Computed values

At the HSE level, Si$_{3}$C (No. 12) (+0.75% biaxial strain in the (001) plane) shows a mean atomic volume of 15 Å³/atom. According to HSE, Zn$_{2}$Be$_{3}$SeTe$_{4}$ (No. 160) (-1.5% uniaxial strain along [11-20]) has a theoretical smallest direct gap of 2.122 eV. When unstrained BAs (zinc blende, F-43m) is measured, the highest zone-centre phonon is 697.7 cm⁻¹ (single crystal, Raman spectroscopy). According to GGA-PBEsol, cubic BAs (No. 216) (+3% uniaxial strain along [001], other dimensions held) (remark: without LO-TO splitting) has a maximum zone-center phonon frequency (no LO-TO splitting) of 671 cm-1. According to GGA-PBEsol, AlAgSeS (No. 24) (remark: doubtful) has a directionally averaged hole effective mass (harmonic mean) of 0.539 mₑ. According to PET-OMat-S (machine-learned potential), ScMg$_{4}$Sr (No. 216) (+1.6% uniaxial strain along [110]) has a lowest zone-center optical phonon frequency (negative if imaginary) of 103.4 cm-1. According to r²SCAN, A15 SnNb$_{3}$ (No. 223) (-1% uniaxial strain along [111]) has a lowest zone-center optical phonon frequency (negative if imaginary) of 73.75 cm-1. According to MACE-MPA-0 (machine-learned potential), Cu$_{2}$GeSSe$_{2}$ (No. 36) has a K$_{0}$ of 59 GPa. According to BLYP, Au$_{3}$Nb (No. 194) has a D(E) averaged from about 0.2 eV below to about 0.2 eV above E$_{F}$ of 0.986 states/eV per atom. According to GGA-PBEsol, BaMg2O3 (Immm) has a G$_{Hill}$ of 66.81 GPa, a Young's modulus (Voigt–Reuss–Hill average) of 168.0 GPa, an isotropic Poisson ratio (VRH) of 0.257, a polycrystalline longitudinal sound velocity of 6.427 km s⁻¹ and a shear sound speed (polycrystalline) of 3.674 km s⁻¹. According to r2SCAN0, Sr3In2As4 (C2/m) has a theoretical E$_{gap}$ of 1.6 eV. At the HSE06+BSE level, AlB$_{3}$N$_{4}$ (No. 215) (+3% uniaxial strain along [111]) shows a n$_{BSE}$(589 nm) of 2.158. According to r²SCAN, BiIrLaO$_{6}$ (No. 149) has an E$_{f}$ of -1.7 eV atom⁻¹.